Simulation summary

| Compound | Space group | System | Theory | Remark | Result | measured |
|---|---|---|---|---|---|---|
| Al4GaN5 | R-3m | - | PBEsol | doubtful | lattice thermal conductivity (κ_xx + κ_yy + κ_zz)/3 at 300 K 22.02 W m-1 K-1; c-axis lattice thermal conductivity at 300 K 14.02 W m-1 K-1; direction-averaged lattice contribution to the thermal conductivity at 300 K with every element isotopically pure 22.12 W m-1 K-1 | - |
| D03 GaFe3 | - | under +6.75% shear between [001] and [110] | r2SCAN+rVV10 | - | density of states N(E) averaged over approximately E_F ± 0.2 eV 0.692 states/eV per atom; Fermi velocity averaged over the Fermi surface 3.605 10⁵ m/s; spin polarisation near the Fermi level -51.68 %; highest spin magnetic moment among all atomic sites 2.666 μ_B; E_strain 12.69 meV atom⁻¹; shear component of the stress tensor 6.443 GPa | unstrained GaFe3 (Fm-3m): ordered moment = 2.5 μB (for Fe) |
| AgNi5 | P4/mmm | - | PET-OMat-S (machine-learned potential) | - | V/N 11.9 A^3/atom | - |
| Au3SbSe4 | I-42m | - | PBEsol+D3 | doubtful: it includes the strain energy of another functional's geometry | formation enthalpy 0.12 eV per atom | - |